DFT results

We ran PBE on a NiCoRu2(110) slab in Pmmm, No. 47 (6.3 Å thick film) (remark: doubtful) and found that its magnetic moment is 0.29 μB/atom.
When monoclinic AlGaO3 in C2/m is calculated with PBE, the cell volume per atom is 10.5 Å³ per atom.
We ran PBE on a Mo3NbTaTi(010) slab in Cmm2, No. 35 (6.8 Å thick film) and found that its vacuum work function is 4.31 eV.
We ran WC on an ordered Si0.5Sn0.5(100) slab in Ama2, No. 40 (film thickness: 4.2 Å, termination: H) and found that its E_vac − E_CBM is 3.00 eV.
When Ca6SiCO2 in Fm-3m, No. 225 is calculated with LDA (remark: doubtful: the cell and its end members may not have kept one structure), the mixing energy relative to Ca3SiO and Ca3CO in the Pm-3m structure is 16.60 meV atom⁻¹.
We ran PBE on a Sn2IrCuIn2(11-20) slab in R-3m, No. 166 (4.5 Å thick film) and found that its vacuum work function is 4.33 eV.
When P substituting for C (site 1 of 3) in Ta4VC5 in R-3m (20% P) is calculated with PBE, the lattice parameter a is 3.148 angstrom, the length of lattice vector c is 41.22 angstrom, the average distance from the dopant site to its 6 nearest neighbors is 2.633 angstrom and the ΔV/V (per-atom volumes) is 8.981 %.
When a neutral missing titanium atom (v_Ti) in IrTiSi2 in Pmc2_1, No. 26 (pure-element reservoirs, 32-atom supercell) is calculated with r²SCAN, the formation enthalpy is 1.34 eV.
When aluminum at the germanium position (Al_Ge) in Cu2LaGe2 in I4/mmm, No. 139 (site fraction 1/10) is calculated with PBEsol (remark: doubtful: it includes the strain energy of another functional's geometry), the substitutional energy is 0.52 eV.
We ran PET-OMAD-S (machine-learned potential) on Sn4Cu in Ccce, No. 68 and found that its G_H is 11.29 GPa, its aggregate Young's modulus Y (VRH) is 31.74 GPa, its ν_VRH is 0.406, its longitudinal wave velocity of the polycrystalline aggregate is 3.043 km s⁻¹, its speed of sound (shear waves, polycrystal) is 1.212 km s⁻¹ and its Debye characteristic temperature from elastic data is 143.2 K.
When a freestanding sheet of ordered In0.5Ga0.5Se in R3m, No. 160 (layer count 1) is calculated with SCAN, the theoretical smallest valence-to-conduction band gap at the same k-point is 1.996 eV.
When ordered CdAs1.5P0.5 in C2, No. 5 is calculated with LDA, the conduction-band effective mass is 0.22 m_0.
When ordered Ca0.75Sr0.25 in Pm-3m, No. 221 is calculated with r²SCAN, the lattice parameter a is 5.709 angstrom.
When a neutral missing nitrogen atom (v_N) (site 1 of 8) in ordered Ge0.5Si2.5N4 in Pm, No. 6 (28-site supercell) is calculated with PBE+D3(BJ), the theoretical widest gap in the density of states around E_F is 1.242 eV and the theoretical energy gap between occupied and unoccupied states is 0.223 eV.
When a freestanding sheet of 2H-SnS2 (4 layers thick) is calculated with PBEsol, the theoretical bandgap is 1.31 eV. Experimentally, SnS2 (P-3m1) has a band gap of 2.27 eV (monolayer).
We ran LDA on MgS in P6_3mc, No. 186 and found that its cell volume per atom is 21.9 Å³ per atom. When MgS (Fm-3m) is measured, the volume is 17.61 Å³/atom (diffraction).
We ran PBEsol on a PbAs2O6(11-20) slab in P-31m, No. 162 (5.0 Å thick film) and found that its theoretical smallest valence-to-conduction band gap at the same k-point is 3.350 eV.
We ran PBEsol on tin at the silicon position (Sn_Si) (8-fold site) in Ca5Si3 in Fmmm, No. 69 (site fraction 1/12) and found that its lattice parameter a is 10.73 angstrom, its cell parameter along the b axis is 10.73 angstrom, its length of lattice vector c is 14.67 angstrom, its average distance from the dopant site to its 8 nearest neighbors is 3.301 angstrom and its ΔV/V (per-atom volumes) is 1.490 %.
We ran PBEsol on chlorine at the selenium position (Cl_Se) in MoWSeTe3 in P3m1, No. 156 (site fraction 1/4) (remark: doubtful: it includes the strain energy of another functional's geometry) and found that its substitutional energy is 0.69 eV.
When a MgSr2B2O6(100) slab in C2/m, No. 12 (11.8 Å thick film) is calculated with PBE0@PBE, the E_vac − E_CBM is 0.61 eV.
We ran rev-vdW-DF2 on a neutral selenium-on-molybdenum antisite (Se_Mo) (site 1 of 3) in ordered W0.25Mo0.75Se2 in Pmm2, No. 25 (24-site supercell) (remark: doubtful: the moment doesn't fit the electron count, so bands are partly filled on this k-mesh) and found that its total spin magnetic moment of the cell is 0.611 μ_B and its largest local magnetic moment (spin contribution) is 0.185 μ_B.
When Se substituting for Te (site 3 of 4) in WMoTe4 in P21/m (1 in 16) is calculated with PBE+D3(BJ), the lattice parameter a is 6.292 angstrom, the cell parameter along the b axis is 3.458 angstrom, the length of lattice vector c is 13.46 angstrom, the average distance from the dopant site to its 3 nearest neighbors is 2.536 angstrom and the ΔV/V (per-atom volumes) is -0.753 %.
When a neutral O vacancy (site 1 of 4) in Sn3GeO8 in P2/m (24-atom cell, from the pure elements) is calculated with SevenNet-0 (machine-learned potential), the formation enthalpy is 3.94 eV.
We ran PBEsol on ordered Ga0.2Al0.8As in Imm2, No. 44 and found that its cell volume per atom is 23.0 Å³ per atom.
When a neutral missing molybdenum atom (v_Mo) (next to 2 S, 1 Se and 3 Te) in a sheet of Mo4SeS3Te4 (36-site supercell) is calculated with HSE06 (remark: doubtful), the theoretical widest gap in the density of states around E_F is 0.491 eV.
When niobium at the titanium position (Nb_Ti) in PtTi2Ba4O10 in Cmce, No. 64 (site fraction 1/4) is calculated with PBE, the total spin magnetic moment of the cell is 1 μ_B and the largest local magnetic moment (spin contribution) is 0.389 μ_B.
We ran r²SCAN on P substituting for Se in Pb4S3Se in Pmmm (1 in 4) and found that its lattice parameter a is 4.246 angstrom, its cell parameter along the b axis is 5.996 angstrom, its length of lattice vector c is 8.480 angstrom, its average distance from the dopant site to its 6 nearest neighbors is 2.926 angstrom and its ΔV/V (per-atom volumes) is -1.427 %.
When InScO3 in R3c is calculated with PBE (remark: doubtful: it includes the strain energy of another functional's geometry), the formation energy is -2.49 eV atom⁻¹.
We ran PET-OMat-S (machine-learned potential) on a Ni3Fe2Mn(110) slab in Pmmm, No. 47 (4.0 Å thick film) and found that its surface energy per unit area is 1.98 J m-2.
When BiSbSeTe2 in R3m is calculated with PBE0@PBE, the theoretical bandgap is 0.35 eV.
We ran AM05 on a bcc Ta(001) slab (11.5 Å thick film) and found that its vacuum work function is 3.74 eV. In the lab, it shows a work function of 4.15 eV (single crystal, (001) face).
We ran r²SCAN on AlInSc2YN5 in Imm2, No. 44 and found that its mean separation ⟨d⟩ between yttrium and its 6 closest neighbors is 2.354 angstrom.